{"compound": "InGa2N2As", "space_group": "P3m1", "method": "PBE", "D(E) averaged from about 0.2 eV below to about 0.2 eV above EF [states/eV per atom]": 0.089}
{"compound": "Pd6GeSi2", "space_group": "P-62m", "system": "+0.5% uniaxial strain along [11-20]", "method": "LAK", "D(E) averaged from about 0.2 eV below to about 0.2 eV above EF [states/eV per atom]": 0.242}
{"compound": "MnFeNi6", "space_group": "P4/mmm", "method": "SCAN", "D(E) averaged from about 0.2 eV below to about 0.2 eV above EF [states/eV per atom]": 0.420, "electron spin polarization in an energy window around EF [%]": -32.36, "highest spin magnetic moment among all atomic sites [μB]": 3.678}
{"compound": "In2GaSb3", "space_group": "P3m1", "method": "PBEsol", "D(E) averaged from about 0.2 eV below to about 0.2 eV above EF [states/eV per atom]": 0.045}
{"compound": "iron monoboride (FeB)", "space_group": "Cmcm", "method": "PBE", "D(E) averaged from about 0.2 eV below to about 0.2 eV above EF [states/eV per atom]": 0.738, "mean carrier speed at the Fermi energy [10⁵ m/s]": 2.970, "electron spin polarization in an energy window around EF [%]": -42.45, "highest spin magnetic moment among all atomic sites [μB]": 1.484, "Drude ħω_p (rms average over x, y and z) [eV]": 5.205, "direction-averaged ρλ [10⁻¹⁶ Ω m²]": 6.576, "observed": "FeB (Pnma): ordered moment = 1.1 μB (for Fe, 4 K, magnetisation)"}
{"compound": "NbWO4", "space_group": "Cmmm", "system": "-2.4% biaxial strain in the (100) plane", "method": "PBE", "D(E) averaged from about 0.2 eV below to about 0.2 eV above EF [states/eV per atom]": 0.447, "energy difference ΔE with respect to the unstrained lattice [meV/atom]": 27.29, "average of the two in-plane principal stresses (tension taken as positive) [GPa]": -16.88}
{"compound": "MoCo2B4", "space_group": "Immm", "method": "AM05", "D(E) averaged from about 0.2 eV below to about 0.2 eV above EF [states/eV per atom]": 0.259}
{"compound": "PtCu5", "space_group": "C2/m", "system": "-0.5% uniaxial strain along [001]", "method": "r²SCAN", "D(E) averaged from about 0.2 eV below to about 0.2 eV above EF [states/eV per atom]": 0.304, "energy difference ΔE with respect to the unstrained lattice [meV/atom]": 0.157, "uniaxial stress (tension positive) [GPa]": -0.690}
{"compound": "Ti2NbTa2C5", "space_group": "R3m", "method": "revPBE", "D(E) averaged from about 0.2 eV below to about 0.2 eV above EF [states/eV per atom]": 0.307}
{"compound": "Pb2Ge2Se3Te3", "space_group": "Cm", "system": "+4.5% uniaxial strain along [010], other dimensions held", "method": "LDA", "D(E) averaged from about 0.2 eV below to about 0.2 eV above EF [states/eV per atom]": 0.567, "energy difference ΔE with respect to the unstrained lattice [meV/atom]": 14.46, "uniaxial stress (tension positive) [GPa]": 3.576}
{"compound": "PbRuP2", "space_group": "R3m", "method": "PBE", "D(E) averaged from about 0.2 eV below to about 0.2 eV above EF [states/eV per atom]": 0.675, "mean carrier speed at the Fermi energy [10⁵ m/s]": 4.487}
{"compound": "Ti2Nb3CN4", "space_group": "Immm", "system": "+1.2% biaxial strain in the (010) plane", "method": "PBEsol", "D(E) averaged from about 0.2 eV below to about 0.2 eV above EF [states/eV per atom]": 0.423, "average of the two in-plane principal stresses (tension taken as positive) [GPa]": 7.996}
{"compound": "Li2CoGeO4", "space_group": "P2/m", "system": "-1% uniaxial strain along [010]", "method": "PBEsol", "D(E) averaged from about 0.2 eV below to about 0.2 eV above EF [states/eV per atom]": 0.359, "electron spin polarization in an energy window around EF [%]": -98.27, "highest spin magnetic moment among all atomic sites [μB]": 2.471, "energy difference ΔE with respect to the unstrained lattice [meV/atom]": 0.787, "uniaxial stress (tension positive) [GPa]": -2.885}
{"compound": "ZrMoSe4", "system": "nanosheet", "method": "revPBE", "D(E) averaged from about 0.2 eV below to about 0.2 eV above EF [states/eV per atom]": 0.544}
{"compound": "HfTiMo2C4", "space_group": "C2/m", "method": "r2SCAN+SOC", "D(E) averaged from about 0.2 eV below to about 0.2 eV above EF [states/eV per atom]": 0.314}
{"compound": "SiC", "space_group": "P63/mmc", "method": "PBEsol", "D(E) averaged from about 0.2 eV below to about 0.2 eV above EF [states/eV per atom]": 0.119, "relative total energy (P63mc phase taken as zero) [meV/atom]": 707.0}